Calculated properties

Within HSE06, BiInO4 [Cmmm] is found to have a calculated least direct gap of 0.70 eV and a calculated band gap with spin-orbit coupling of 0.75 eV.

Experimentally, ZnAs2O4 (P21/c) has a volume of 14.33 Å³/atom (diffraction). leiteite zinc metaarsenite was studied in r2SCAN+D4, where its volume equals 14.2 Å³/atom.

Within r2SCAN+rVV10, YAg3Te3 [R-3] is found to have a volume of 27.2 Å³/atom.

The (1 1 1) surface of Sc4PtGe3 [Pmm2] was studied in r²SCAN, where its surface energy equals 1.10 J/m2.

Within PET-MAD, anharmonic (SCPH), on a structure that the potential relaxed and DFT didn't, Ti3GeN2 [P6_3/mmc] (temperature: 300) is found to have a lowest static frequency in the superlattice at 300 K by SCPH in a learned potential of 45 cm⁻¹, a static frequency of the softest mode that doubles the cell at 300 K by SCPH in a learned potential of 45 cm⁻¹, an anharmonicity σ, with zero-point motion, at 300 K by SCPH in a learned potential of 0.18, a vibrational free energy at 300 K by SCPH in a learned potential of 34.4 meV per atom, a temperature from which it is stable by SCPH in a learned potential of 0.0 K and an anharmonicity σ, without zero-point motion, at 300 K by SCPH in a learned potential of 0.17.

Within r2SCANh, Pb9Zr4Ti3O24 [I4mm] (no spin) is found to have a formation energy of -2.42 eV/atom.

Within r2SCANh, Zn8SbO5(BO3)2(OH)3 [C2] is found to have a calculated band gap of 1.58 eV.

Nb2Te [P4/nmm] (scheme: MBD-FI, parts: layers) was studied in the tool for HSE06 with many-body dispersion, where its exfoliation energy in HSE06 without a dispersion term equals 3.3 meV/Å².

Within r2SCAN+rVV10, tetragonal thallium indium telluride is found to have a calculated least direct gap of 0.93 eV.

Within r²SCAN, Y3Cu2Ga [Cmcm] (remark: the magnetic order is undecided) is found to have a magnetic moment of 0.09 μB/atom.

Within HSE06, Cd2GeSiP4 [I-4] is found to have a formation energy of -0.22 eV/atom.

Within r²SCAN, Ni31Si [I4/mmm] is found to have a formation energy of -0.04 eV/atom.

Within revTPSS, Ni7PtSi8 [P-1] is found to have a volume of 12.1 Å³/atom.

Mg4NiIn8Sn3As16 [I-4m2] was studied in HSE06, where its calculated band gap equals 0.00 eV.

Ca3Al2O6 [R-3] was studied in HSE06, where its calculated band gap equals 4.92 eV.

HgCdSe2 [P-4m2] was studied in HSE06, where its calculated least direct gap equals 0.64 eV.